Simulation summary

When tungsten monophosphide (I41md, #109) is calculated with PBE, the N(E) within ~0.2 eV of EF is 0.549 states/eV per atom and the average electron speed at the Fermi level is 4.648 10⁵ m/s.
We ran PBEsol on Al1 La2 O6 Sc1 (I4/m, #87) ([100] axis strained uniaxially by +1%) and found that its direction-averaged hole mass mh (harmonic mean) is 0.965 mₑ, its strain-induced change in total energy is 0.801 meV per atom and its uniaxial stress (+ tensile, − compressive) is 2.364 GPa.
When Mg1 O2 Zn1 (P3m1, #156) is calculated with PBEsol, the cell length a is 3.267 Å, the unit-cell edge length c is 5.129 Å, the crystallographic density Dx is 4.261 g cm⁻³, the mean nearest-neighbour distance is 1.973 Å, the shortest O–neighbor distance in the first coordination shell is 1.965 Å and the longest O bond length in the first coordination shell is 1.989 Å.
We ran LDA on Ge1 Si3 (P3m1, #156) (biaxially strained by +2% in the (10-10) plane) (remark: without LO-TO splitting) and found that its highest phonon wavenumber at q = 0 (without LO–TO splitting) is 482 cm-1. As measured, Si0.75Ge0.25 (diamond-type random alloy, Fd-3m) has a highest zone-centre phonon of 502 cm⁻¹ (film, 300 K, Raman scattering).
When Cu1 Ti1 (P-6m2, #187) is calculated with PBEsol, the V/N is 13.8 Å3/atom. In the lab, Cu1 Ti1 (P4/mmm) shows a volume of 14.08 Å³/atom (diffraction).
When In3GaO6 (R3) (+0.75% biaxial strain in the (0001) plane) is calculated with PBEsol, the CBM effective mass is 0.16 mₑ.
We ran PBEsol on B1 Ga1 N1 Sb1 (R3m, #160) (under 6 GPa pressure) and found that its cell length a is 3.405 Å, its unit-cell edge length c is 17.08 Å, its crystallographic density Dx is 6.282 g cm⁻³, its mean nearest-neighbour distance is 1.829 Å, its shortest N–neighbor distance in the first coordination shell is 1.534 Å and its longest N bond length in the first coordination shell is 1.534 Å.
We ran SevenNet-l3i5 (machine-learned potential) on Al1 Ga1 In2 O4 (P-3m1, #164) and found that its V/N is 12.8 Å3/atom.